First-principles data

According to PET-OMat-S+D3(BJ) (machine-learned potential), ZrSnS4 (No. 10) has a volume of 22.3 Å³ per atom. At the MACE-MPA-0 (machine-learned potential) level, α-plumbic oxide (No. 60) shows a volume of 14.4 Å³ per atom. Experimentally, PbO2 (Pbcn) has a volume of 13.49 Å³/atom (diffraction). According to SCAN, Mg6SbAs3 (No. 166) has a volume of 24.4 Å³ per atom. At the PBEsol level, Ta2NbWO8 (No. 47) shows a volume of 11.5 Å³ per atom. According to PBE+D3(BJ), GaSe (P-6m2) has a volume of 24.5 Å³ per atom. Experimentally, GaSe (P-6m2) has a volume of 24.14 Å³/atom (diffraction). According to PET-MAD-S 1.6 (machine-learned potential), Hf2ZrN2 (No. 10) has a volume of 14.1 Å³ per atom. At the r2SCAN level, B1 titanium(IV) carbide shows a volume of 10.1 Å³ per atom. Experimentally, it has a volume of 10.13 Å³/atom (diffraction). According to PET-OMAD-S (machine-learned potential), In2Al5PAs6 (Cm) has a volume of 23.9 Å³ per atom. According to CHGNet 0.3.0 (machine-learned potential), manganese bismuthide (MnBi) (No. 194) (remark: doubtful: it relaxed to a cell whose proportions differ from the given one's by over 8%) has a volume of 23.1 Å³ per atom. At the PBE level, tetragonal monostrontium ruthenate (No. 140) shows a volume of 12.4 Å³ per atom. Measurements on SrRuO3 (Pnma) find a volume of 12.08 Å³/atom (diffraction). At the PBE level, ZrWO4 (No. 7) shows a volume of 11.3 Å³ per atom. At the PET-OMat-S (machine-learned potential) level, In2CTe (R3m) shows a volume of 25.6 Å³ per atom. At the EAM (force field) level, AuAg3 (No. 194) shows a volume of 16.9 Å³ per atom. According to PBE, zinc germanium dinitride (ZnGeN2) (No. 160) has a volume of 12.0 Å³ per atom. Measurements on ZnGeN2 (Pna21) find a volume of 11.40 Å³/atom (diffraction). According to MACE-MPA-0+D3(BJ) (machine-learned potential), Hg4Cd4Se4TeS3 (No. 44) has a volume of 28.6 Å³ per atom. At the PET-OMat-S+D3(BJ) (machine-learned potential) level, NaLiCoAlO4 (No. 8) shows a volume of 8.7 Å³ per atom.